Calculated properties

| Compound | Symmetry | Case | Method | Remark | Result | experiment |
|---|---|---|---|---|---|---|
| Mg7Zn2 | C2/m | no spin | DFT-r2SCAN | - | volume per atom 20.3 Å3/atom | - |
| Ti2BaO5 | #5 | - | DFT-HSE06 | without LO-TO splitting | top zone-centre optical mode 915 cm^-1 | highest zone-centre phonon 881.5 cm⁻¹ (confocal Raman) |
| Sc2CI2 | R-3m | (01-12) surface | r2SCAN+rVV10 | - | surface energy per unit area 0.31 J/m² | - |
| InLiGe2Se6 | #9 | (010) slab | DFT-r2SCAN | - | surface energy per unit area 0.30 J/m² | - |
| CeCa2O4 | #55 | (010) slab | DFT-r2SCAN | - | IP 4.76 eV | - |
| hcp V | - | - | r2SCAN, with independent particles | - | film extinction coefficient at 193 nm 2.13; film n at 193 nm 0.67 | - |
| V3Fe | Pm-3n | - | DFT-r2SCAN | - | rigidity modulus 89 GPa; E-modulus 230 GPa | - |
| Nb3SBr6Cl | #156 | - | r2SCAN+rVV10 | - | B_0 34 GPa | - |
| Pt2Y2O7 | #227 | - | DFT-r2SCAN | - | mass per unit volume 8.55 g/cm^3; signed distance to the hull of all other phases (positive above) -120 meV atom⁻¹; energy of cohesion 5.84 eV per atom | - |
| Al6Mn6Tm | #44 | (011) slab | DFT-r2SCAN | - | surface energy per unit area 1.59 J/m² | - |
| Hf6NiGa2 | P-62m | temperature: 300 | PET-MAD, anharmonic (SCPH), static frequency at 300 K, on a structure that the potential relaxed and DFT didn't | - | lowest static optical phonon frequency at Γ (SCPH, ML potential, 300 K) 83 cm^-1 | - |
| ilmenite AgSbO3 | - | - | Meep, on r2SCAN with the gap of HSE06 | - | zone efficiency of a planar lens at 365 nm 43.6 % | - |